NbRhSi (Pnma): calculated and measured properties

Volume: calculated: DFT (PBEsol) 14.43 Å³/atom; DFT (PBE) 14.84 Å³/atom; r2SCAN+rVV10 14.54 Å³/atom; revTPSS 14.48 Å³/atom; r2SCAN meta-GGA 14.63 Å³/atom | measured: 14.48 Å³/atom (diffraction)